SbAsSe$_3$ (P2$_1$/c) was studied in DFT-HSE06, where its calculated minimum direct energy gap equals 1.91 eV.
Within DFT-HSE06, HfP$_2$O$_7$ (P2$_1$) is found to have a calculated minimum direct energy gap of 7.44 eV and a calculated electronic band gap E$_g$ with SOC included of 7.27 eV.
TiTaVO6 (P42nm) was studied in DFT-HSE06, where its calculated minimum direct energy gap equals 2.60 eV.
SnGeSe2 (R3m) was studied in r2SCAN+rVV10, where its calculated minimum direct energy gap equals 0.36 eV.
Within DFT-HSE06, MgSi10N14 (P21/m) is found to have a calculated minimum direct energy gap of 3.68 eV.
RhTa$_9$O$_{24}$ (P1) was studied in DFT-HSE06, where its calculated minimum direct energy gap equals 3.43 eV.
Rb$_2$PtF$_6$ (P$\bar{3}$m1) was studied in r2SCAN0, where its calculated minimum direct energy gap equals 6.29 eV, its crystallographic density D$_x$ equals 5.51 g/cc and its energy above the convex hull of competing phases equals -76 meV/atom.
Within DFT-HSE06, Re2Fe3Si8 (I41/a) is found to have a calculated minimum direct energy gap of 1.82 eV.
Within DFT-HSE06, InSiAsO$_6$ (P4$_2$nm) is found to have a calculated minimum direct energy gap of 3.20 eV, a calculated electronic band gap E$_g$ with SOC included of 3.20 eV, a crystallographic density D$_x$ of 5.99 g/cc and an energy above the convex hull of competing phases of 255 meV/atom.
Within r2SCAN+U, K$_2$NiF$_5$ (Pnma) is found to have a calculated minimum direct energy gap of 1.41 eV.
Y$_3$Au$_3$BiSb$_3$ (R3c) was studied in DFT-HSE06, where its calculated minimum direct energy gap equals 1.10 eV.
monoclinic As$_2$Se$_3$ was studied in DFT-HSE06, where its calculated minimum direct energy gap equals 2.25 eV and its calculated electronic band gap E$_g$ with SOC included equals 1.98 eV. In the lab, it shows a band gap of 2.1 eV (crystalline). In the lab, As2Se3 (phase not stated) shows a smallest direct gap of 2.0 eV (single crystal, 300 K, optical absorption).
orthorhombic-I HfO$_2$ was studied in DFT-HSE06, where its calculated minimum direct energy gap equals 6.13 eV and its calculated electronic band gap E$_g$ with SOC included equals 5.96 eV. In the lab, HfO2 (monoclinic, P21/c) shows a smallest direct gap of 5.61 eV (powder, 300 K, diffuse reflectance) and a band gap of 5.7 eV.
Within DFT-HSE06, Cs$_2$Cd$_5$SnSe$_8$ (C2/c) is found to have a calculated minimum direct energy gap of 1.90 eV.
Within DFT-HSE06, Gd2W4O15 (P21/c) is found to have a calculated minimum direct energy gap of 5.51 eV.
Within DFT-HSE06, SrZrN$_2$ (R$\bar{3}$m) is found to have a calculated minimum direct energy gap of 1.72 eV, a crystallographic density D$_x$ of 5.95 g/cc and an energy above the convex hull of competing phases of 11 meV/atom.
Within DFT-HSE06, orthorhombic Pb$_2$Sb$_2$O$_7$ (Ima2) is found to have a calculated minimum direct energy gap of 3.34 eV.
Within DFT-HSE06, La$_2$MgB$_2$O$_7$ (P$\bar{4}$2$_1$m) is found to have a calculated minimum direct energy gap of 6.52 eV, a calculated electronic band gap E$_g$ with SOC included of 6.48 eV, a crystallographic density D$_x$ of 5.10 g/cc and an energy above the convex hull of competing phases of 48 meV/atom.
Within DFT-HSE06, Bi2ThO4Cl2 (I4/mmm) is found to have a calculated minimum direct energy gap of 3.87 eV, a crystallographic density D$_x$ of 8.10 g/cc and an energy above the convex hull of competing phases of 33 meV/atom.
Within DFT-r2SCAN, Hg3V2O6 (P21/c) is found to have a calculated minimum direct energy gap of 1.46 eV.
CsGaTe2 (C2/c) was studied in DFT-HSE06, where its calculated minimum direct energy gap equals 2.28 eV.
Within r2SCAN+U, ScMo(BO$_3$)$_2$ (R$\bar{3}$) is found to have a calculated minimum direct energy gap of 3.56 eV and a calculated electronic band gap E$_g$ with SOC included of 3.54 eV.
Within HSEsol, Cu$_2$Hg$_3$Ga$_2$S$_2$Cl$_6$ (P$\bar{1}$) is found to have a calculated minimum direct energy gap of 3.31 eV, a calculated electronic band gap E$_g$ with SOC included of 3.27 eV, a crystallographic density D$_x$ of 4.39 g/cc and an energy above the convex hull of competing phases of 56 meV/atom.
NaCa$_2$Mg$_2$V$_3$O$_{12}$ (I4$_1$/acd) was studied in DFT-HSE06, where its calculated minimum direct energy gap equals 5.13 eV, its crystallographic density D$_x$ equals 3.45 g/cc and its energy above the convex hull of competing phases equals -36 meV/atom.
Within DFT-HSE06, Tl$_3$GeTe$_3$ (R$\bar{3}$) is found to have a calculated minimum direct energy gap of 1.37 eV.
Within DFT-HSE06, La$_5$Si$_3$O$_{13}$ (P6$_3$/m) is found to have a calculated minimum direct energy gap of 0.84 eV.
Within DFT-HSE06, CaTa$_3$ON$_5$ (P3$_2$) is found to have a calculated minimum direct energy gap of 3.21 eV and a crystallographic density D$_x$ of 9.16 g/cc.
ScNb$_3$O$_6$ (P6$_3$22) was studied in DFT-HSE06, where its calculated minimum direct energy gap equals 1.91 eV.
Ar2CrF10 (R-3m) was studied in DFT-HSE06, where its calculated minimum direct energy gap equals 2.83 eV.
Within DFT-HSE06, Sr7Sn2Bi2 (R-3m) is found to have a calculated minimum direct energy gap of 1.16 eV.
Within DFT-HSE06, PtS$_2$ (P6$_3$mc) is found to have a calculated minimum direct energy gap of 1.90 eV.
Within DFT-HSE06, ordered Sr$_{0.5}$Ca$_{0.5}$O (P4/mmm) is found to have a calculated minimum direct energy gap of 4.94 eV.